Calculated properties

ordered NbAs₀.₅P₀.₅ in Pmm2, (1+1) SL by MACE-MPA-0 (machine-learned potential) -> cell volume per atom 17 A^3/atom
ordered TiMo₀.₅W₀.₅SeS in P3m1, (1+1) SL by PET-OMAD-S (machine-learned potential) -> VRH shear modulus G 102.0 GPa, Young's modulus (Voigt–Reuss–Hill average) 253.9 GPa, elastic constant C11 247.5 GPa, elastic constant C12 99.02 GPa, elastic constant C13 125.0 GPa, elastic constant C33 318.8 GPa
AlPtCoNb in Pmmm by MACE-MPA-0 (machine-learned potential) -> VRH shear modulus G 68.98 GPa, Young's modulus (Voigt–Reuss–Hill average) 185.4 GPa, max. Γ phonon freq. (computed cell) 322.0 cm^-1, ν (Hill average) 0.344, v_L (polycrystal) 5.192 km/s, aggregate shear-wave velocity V_S 2.530 km/s
WO3 in R-3c by DFT (PBEsol) -> calculated band-gap energy 0.8 eV [experiment: WO3 (phase not stated): band gap 2.8 eV (orthorhombic)]
ScHfN₂ in P4/mmm, (1+1) SL by DFT (PBE) -> D(E) averaged from about 0.4 eV below to about 0.4 eV above E_F 0.218 states/eV per atom, VRH shear modulus G 175.7 GPa, Young's modulus (Voigt–Reuss–Hill average) 422.1 GPa, ν (Hill average) 0.201, v_L (polycrystal) 7.209 km/s, aggregate shear-wave velocity V_S 4.410 km/s
BiCd₄AsCl₂ in P3m1, (1+1) SL by RPBE -> D(E) averaged from about 0.4 eV below to about 0.4 eV above E_F 0.172 states/eV per atom
zinc-blende GaP in F-43m by DFT (PBE) -> empirical-model Hv 7.730 GPa, v_L (polycrystal) 6.008 km/s, aggregate shear-wave velocity V_S 3.572 km/s, Debye temperature from elastic constants 427.9 K [experiment: nanoindentation hardness 10.9 GPa (load 0.01 N), longitudinal speed of sound 6.3 km/s, transverse speed of sound 3.75 km/s, Debye temperature 446 K (300 K)]
CdCuBe₄ in F-43m by DFT (PBE) -> formation energy from the elements 0.1 eV atom⁻¹
MoSSe, nanosheet by hybrid DFT (HSE06) (remark: doubtful) -> electron affinity χ 4.2 eV
PdCo in R-3m, (1+1) SL by DFT (PBEsol) -> D(E) averaged from about 0.4 eV below to about 0.4 eV above E_F 1.160 states/eV per atom, spin polarization near the Fermi level -70.20 %, max. atomic spin moment m_s 1.903 Bohr magnetons [experiment: PdCo (alloy, Fm-3m): ordered moment 2 μB (for Co, neutron diffuse scattering)]
Nb₃CN₂ in P-6m2 by DFT (PBE) (remark: doubtful: it includes the strain energy of another functional's geometry) -> formation energy from the elements -0.9 eV atom⁻¹
Li4In2SbAs in Pmma, 2 + 2 superlattice by PET-OMAD-S (machine-learned potential) -> formation energy from the elements -0.4 eV atom⁻¹
AlGaP2 in P-4m2, 3 + 3 superlattice by DFT (PBE) -> bulk elastic modulus 80 GPa
ordered Hf₀.₅Zr₀.₅VSiGe in Pmm2, (2+2) SL by DFT (LDA) -> formation energy from the elements -0.4 eV atom⁻¹
ordered Mg₀.₅Zn₀.₅SiO₃ in Cm, (1+1) SL by revPBE -> directional harmonic mean hole mass ⟨1/m_h*⟩⁻¹ 3.402 mₑ
VNbTa₄N₆ in P-6, (2+2) SL by DFT (PBEsol) -> cell volume per atom 11 A^3/atom